- InSbSTe₂, 2D slab, on the lattice of BiSbSTe2: DFT-PBE (remark: doubtful) electron affinity 5.6 eV
- CaZn2O3 (P3m1): DFT-PBE energy of formation -1.8 eV per atom
- IrSi (P2₁3), +1% uniaxial strain along [001]: DFT-r2SCAN volume 13 Å³ per atom [observed: unstrained IrSi (Pnma): volume = 13.99 Å³/atom (diffraction)]
- TiNiSi₄ (P4/mmm): MACE-MPA-0 (machine-learned potential) bulk modulus 135 GPa
- GaAlBN3 (Cmcm): rev-vdW-DF2 mean electron mass 0.38 electron masses
- wurtzite CdTe (P6₃mc), started as wurtzite: bond-order (force field) volume 34 Å³ per atom [observed: CdTe (F-43m): volume = 34.01 Å³/atom (diffraction)]
- Rb₂Sb₂Fe₂O₇ (P3̄m1): PBE+U energy of formation -1.8 eV per atom
- hexagonal BN, +1.5% uniaxial strain along [1-100]: rev-vdW-DF2 energy relative to the unstrained cell 5.054 meV/atom, uniaxial stress, positive in tension 12.25 GPa
- KSrCO₃F (P6̄m2), +2% biaxial strain in the (11-20) plane: DFT-PBE (remark: without LO-TO splitting) top optical phonon 1403 cm⁻¹
- Sn4SiSe10 (P-3m1): DFT (LDA) (remark: doubtful: the gap is so narrow that the bands may be crossed or inverted) calculated band gap 0.1 eV
- ZrZn₃ (Pm3̄m): DFT (LDA) calculated band gap 0.0 eV
- ZrWSe4 (P4/mmm): DFT-PBEsol density of states within about 0.2 eV of the Fermi level 0.953 states/eV per atom
- delafossite ScAgO2 (R-3m): DFT-PBEsol lattice constant a 3.196 Å, lattice constant c 18.42 Å, density 5.652 g/cm³, mean distance to the nearest neighbour 2.064 Å [observed: a = 3.211, c = 18.538 Å (3-layer polytype, powder)]
- CdZnSiTe₄ (Aem2): PET-OMat-S (machine-learned potential) energy of formation -0.3 eV per atom
- NaCl-type KH: DFT-PBEsol static permittivity 8
- ZnTe: PBE0@PBE calculated band gap 3.0 eV [observed: band gap = 2.2 eV (cubic, 298 K)]
- Na₂CO₃ (C2/m), -0.75% biaxial strain in the (001) plane: DFT-PBEsol energy relative to the unstrained cell 0.487 meV/atom, mean in-plane stress, positive in tension -0.879 GPa
- LuAlO3 (I4/mcm): DFT-PBEsol volume 10 Å³ per atom
- Ga₇P₄As₂Sb (R3m), -0.75% uniaxial strain along [0001]: DFT-PBE mean transverse strain 0.136 %
- W₄BO (I4̄m2): r²SCAN+rVV10 calculated band gap 0.0 eV
- HgZn₃O₄ (P3m1): DFT-PBE density 7.019 g/cm³, mean distance to the nearest neighbour 2.018 Å, lattice constant a 3.335 Å, lattice constant c 11.32 Å, mean distance from the Hg site to its 4 nearest neighbours 2.273 Å
- WMoTe₄ (Pmmn), +1.5% uniaxial strain along [001]: rVV10 lowest optical phonon at the zone centre (negative if imaginary) 21.40 cm⁻¹
- AlIn3 (Pm-3m): MACE-MPA-0 (machine-learned potential) (remark: without LO-TO splitting) top optical phonon 138 cm⁻¹
- TiTaNbC₃ (I4mm), +0.8% biaxial strain in the (001) plane: DFT-r2SCAN density of states within about 0.2 eV of the Fermi level 0.321 states/eV per atom, energy relative to the unstrained cell 3.069 meV/atom, mean in-plane stress, positive in tension 5.550 GPa
- Cs2LiInCl6 (Fm-3m): WC lowest optical phonon at the zone centre (negative if imaginary) 48.47 cm⁻¹
- Hf₂SnGeO₈ (Cmmm): MACE-MPA-0 (machine-learned potential) shear modulus (Hill average) 97.91 GPa, Young's modulus (Hill average) 250.3 GPa, Poisson's ratio (Hill average) 0.278, longitudinal speed of sound in a polycrystal 6.371 km/s, transverse speed of sound in a polycrystal 3.532 km/s, elastic Debye temperature 512.7 K
- Zr₂TiGeO₈ (Cm), +3% biaxial strain in the (100) plane, other dimensions held: DFT-PBEsol mean electron mass 1.37 electron masses
- Ba₂TiSnO₆ (P4/mmm), -1.5% biaxial strain in the (001) plane: DFT-PBEsol energy relative to the unstrained cell 6.746 meV/atom, mean in-plane stress, positive in tension -5.288 GPa
- Mg₅S₄Se (R3m): DFT (LDA) calculated band gap 2.6 eV
- TaVO₅ (Pm): DFT-HSE06 calculated band gap 1.8 eV
- MnFe₂Co₂ (Fmmm): MEAM (force field) bulk modulus 183 GPa
- Mn₂FePtNi₁₂ (Pmmm), -2% biaxial strain in the (010) plane: MACE-MPA-0 (machine-learned potential) volume 11 Å³ per atom